How well do first-principles methods describe NaSn5 (P-421m)?

### Lattice constant c
| source | value | notes |
|---|---|---|
| r²SCAN | 8.895 Å | calculated |
| GGA-PBEsol | 8.718 Å | calculated |
| lab | 8.794 Å | - |

### Lattice constant a
| source | value | notes |
|---|---|---|
| GGA-PBEsol | 6.313 Å | calculated |
| r²SCAN | 6.337 Å | calculated |
| lab | 6.285 Å | - |